First-principles data

| compound | space group | case | experimental value | functional | result |
|---|---|---|---|---|---|
| Fe3GaGeTe3 | R3m | - | - | DFT-r2SCAN | modulus of elasticity in shear 15 GPa; Young's modulus of elasticity 39 GPa |
| rhombohedral Hf6C3N4 | R3 | - | - | DFT-r2SCAN | bulk modulus K 213 GPa |
| cubic copper oxyselenite | - | - | highest zone-centre phonon = 831 cm⁻¹ (cubic P2_13, single crystal, 20 K, IR reflectance) | r2SCAN+U | frequency ω of the phonon with the highest infrared intensity 699 cm^-1; integrated intensity of the strongest infrared band 974 km/mol per formula unit; summed intensity of all IR-active modes per unit volume 36.77 km/mol per Å³; relative contribution of the strongest band to the total infrared intensity 30 %; highest zone-centre vibrational wavenumber excluding the longitudinal-optical (LO) shift 816 cm^-1 |
| triclinic Ni2Te3O8 | P1 | - | - | r2SCAN+U | mean atomic volume 14.6 Å3/atom |
| orthorhombic Sr2OI2 | Ibam | - | - | DFT-r2SCAN | ΔHf -2.40 eV/atom |
| NaCuTe | P4/nmm | - | - | DFT-HSE06 | ΔHf -0.66 eV/atom |
| tetragonal HfPt15In2Sn2 | P4/mmm | - | - | DFT-r2SCAN | mean atomic volume 16.2 Å3/atom |
| ScMg7N2 | P-3m1 | spin-orbit: if heavy | - | DFT-r2SCAN | electrical resistivity of a square nanowire 8 nm wide at room temperature (r2SCAN, with any SOC correction) 18.4 μΩ cm |